BaFeO$_{2}$(OH) [Ima2, no. 46] | r2SCAN+rVV10 | maximal altermagnetic spin-splitting energy: 0.17 eV | average altermagnetic spin splitting: 0.035 eV | altermagnetic (AM) stabilisation energy ΔE = min(E$_{non}$-AM) − min(E$_{AM}$): 80.8 meV per magnetic atom
Li$_{4}$RhO$_{4}$ [P4$_{2}$/mcm, no. 132] | a study of an altermagnet's splitting in HSE06 (with r2SCAN's k-mesh correction) | HSE06 mean altermagnetic band splitting: 0.036 eV
Sr$_{3}$Mn$_{2}$O$_{8}$ [Imm2, no. 44] | r2SCAN+U | ρ: 4.50 g/cm³ | formation energy with respect to competing phases: 93 meV per atom
orthorhombic MnKO2 [Pmc2_1] | r2SCAN+U | calculated direct band gap: 2.46 eV
sodium monophosphide [P2$_{1}$2$_{1}$2$_{1}$, no. 19] | DFT-HSE06 | calculated E$_{gap}$: 1.57 eV
Rb2TcOF4 [Immm] | DFT-r2SCAN | ρ: 3.82 g/cm³ | formation energy with respect to competing phases: 50 meV per atom | atomization energy per atom: 4.38 eV atom⁻¹
BaCu$_{2}$O$_{2}$ [I-42d, no. 122] | DFT-r2SCAN | cell volume per atom: 19.7 Å³ per atom; vs experimental value: BaCu2O2 (I41/amd): volume = 16.48 Å³/atom (diffraction)
ScMnNi$_{2}$ [Fm-3m, no. 225] | DFT-r2SCAN | magnetic moment: 1.26 μB/atom
LiYVO$_{4}$ [Pnma, no. 62] | r2SCAN+U | cell volume per atom: 12.8 Å³ per atom
Mg2(PO4)F [I41/amd] | r2SCAN+U | ρ: 3.08 g/cm³; vs experimental value: Mg2(PO4)F (wagnerite, P21/c): density = 3.15 g/cm³ (natural mineral, specific gravity)
BiXeBr3 [Cmc21] | DFT-r2SCAN | ρ: 4.58 g/cm³ | formation energy with respect to competing phases: 97 meV per atom | atomization energy per atom: 1.84 eV atom⁻¹
TlLuMg$_{3}$S$_{5}$ [P2/m, no. 10] | r2SCAN+rVV10 | bulk modulus: 67 GPa
AsIO$_{6}$ [R3, no. 146] | r2SCAN+rVV10 | ΔH$_{f}$: -0.59 eV atom⁻¹
CoBe$_{2}$ [I4/mmm, no. 139] | DFT-PBE | cell volume per atom: 8.4 Å³ per atom
CsCrP$_{2}$S$_{7}$ [C2, no. 5] | DFT-PBE | ΔH$_{f}$: -0.59 eV atom⁻¹
Li$_{2}$ZnTiO$_{4}$ [I-42m, no. 121] | DFT-HSE06 | cell volume per atom: 11.1 Å³ per atom
HfO2 [I41/acd] | r2SCANh | magnetic moment: 0.00 μB/atom
BaSr$_{3}$CuO$_{5}$ [Cmcm, no. 63] | DFT-r2SCAN | magnetic moment: 0.00 μB/atom
Pb$_{3}$I$_{5}$Br [P-1, no. 2] | DFT-PBE | magnetic moment: 0.00 μB/atom
Fe$_{2}$(PO$_{4}$)F$_{3}$ [C2, no. 5] | DFT-PBE | ρ: 2.04 g/cm³ | formation energy with respect to competing phases: 71 meV per atom | atomization energy per atom: 4.83 eV atom⁻¹
ScBC [P-6m2] | DFT-r2SCAN | ρ: 4.20 g/cm³ | atomization energy per atom: 6.61 eV atom⁻¹ | DOS(E$_{F}$): 0.09 per eV per atom
Ca$_{2}$Cu$_{2}$In [P4/mbm, no. 127] | DFT-r2SCAN | ΔH$_{f}$: -0.24 eV atom⁻¹
inverse spinel cupric ferrite [Imma, no. 74] | DFT-HSE06 | ΔH$_{f}$: -1.45 eV atom⁻¹; vs experimental value: CuFe2O4 (phase not stated): formation enthalpy = -1.4291 eV/atom (single crystal, 298 K)
orthorhombic perovskite potassium metaniobate(100) surface | DD-RSH-CAM, with the vacuum from r2SCAN | depth of the valence band maximum below the vacuum level from DD-RSH-CAM: 6.34 eV | DD-RSH-CAM electron affinity: 1.96 eV